Computed values

Crystal	Symmetry	Functional	Volume [Å³/atom]	experimental value
germanium(II) selenide	C2/m	r²SCAN+rVV10	24	GeSe (Pnma): volume = 22.57 Å³/atom (diffraction)
Sr2As3P3	Cm	LAK	25	-
IrO2	Pa-3	PBEsol	10	IrO2 (P42/mnm): volume = 10.68 Å³/atom (diffraction)
Ba2IrO3	Immm	r²SCAN+rVV10	17	-
Ba4Mg3ZnGe4	Imm2	PBEsol	29	-
HfZr2SnO8	P-42m	TM	11	-
neptunium(IV) chloride	I41/amd	SevenNet-0 (machine-learned potential)	27	volume = 25.38 Å³/atom (diffraction)
MgMo2Ni2Rh	I4mm	r2SCAN	14	-
Ti3Cu2Pb3	P-62m	PBEsol	18	-
Zn4InGaMg2	P-1	HSE06	18	-
ZrNbFe2AsP	Pmn21	PBEsol	14	-
La4Ni5PtMn2Si8	I-42m	r2SCAN	17	-
NiSn	P63/mmc	r²SCAN+rVV10	17	volume = 18.18 Å³/atom (diffraction)
MgCd3Zn2Se6	Cm	PBEsol	26	-
Ta8Co	I4/mmm	PET-OMat-S (machine-learned potential)	17	-
ZnMoF6	R-3	PBEsol	14	-
Cs2AuCuTeSe	P1	vdW-DF-cx	39	-
Ba3SrNi2O8	Amm2	PBEsol	14	-
Cs2GeCl4Br2	I4/mmm	r2SCAN	32	-
GaMgBi2	P4/mmm	r2SCAN	26	-
ordered ZnSe0.75Te0.25	I-42m	r²SCAN-L	24	-
Ti3TaN	Pm-3m	r²SCAN+SOC	14	-
RbWBr6	R-3m	BEEF-vdW	37	-
LiCuGa2Se4	I-42m	PBEsol	22	-
InGa3ScAlN6	R3	r2SCAN	12	-
KLa2MnO5	Immm	r²SCAN+rVV10	15	-
tungsten(IV) telluride	P-6m2	vdW-DF-cx	26	-
Bi2S2Se	Immm	PBEsol	29	-
Ca4TeSF4	Cmmm	r2SCAN	18	-
Hg8MgCdSe8Te2	C2	PBEsol	30	-
ScAgGe	P-62m	HSE06	18	-
BaTiS4	C2/c	PET-MAD-S 1.6+D3(BJ) (machine-learned potential)	27	-